First-principles data

Al$_2$Ga$_4$As$_5$P (P1); GGA-PBEsol; formation energy: -0.36 eV/atom
CuSnS$_2$ (P4mm); rev-vdW-DF2; formation energy: -0.29 eV/atom
BiAgKCsI$_6$ (F$\bar{4}$3m); PET-OMAD-S (machine-learned potential); formation energy: -0.95 eV/atom
WNbCsO$_6$ (Imma); r2SCAN meta-GGA; formation energy: -2.64 eV/atom
C54 titanium digermanide; PET-OMAD-S (machine-learned potential); formation energy: -0.53 eV/atom
ZnCaSrN$_2$ (Cmcm); GGA-PBEsol; formation energy: -0.71 eV/atom
PbGeBr$_2$I$_2$ (P2/m), ultrathin sheet, 1 layer; PET-OMat-S (machine-learned potential) (remark: doubtful: it includes the strain energy of another functional's geometry); formation energy: -0.75 eV/atom
Hf$_2$Se$_3$S, ultrathin sheet; GGA-PBEsol; formation energy: -1.38 eV/atom
Al2Ga4P2As3Sb (Cm); PET-MAD-S 1.6 (machine-learned potential); formation energy: -0.44 eV/atom
Nb6PbSi (Pm-3); GGA-PBE; formation energy: -0.07 eV/atom
CuFe (P4/mmm); MACE-MPA-0 (machine-learned potential); formation energy: 0.15 eV/atom; vs measured: CuFe (alloy, Fm-3m): formation enthalpy 25.99 kJ/mol (DSC heat of decomposition into Fe and Cu)
CuAgTi3TeP6O24 (R3); GGA-PBEsol; formation energy: -2.21 eV/atom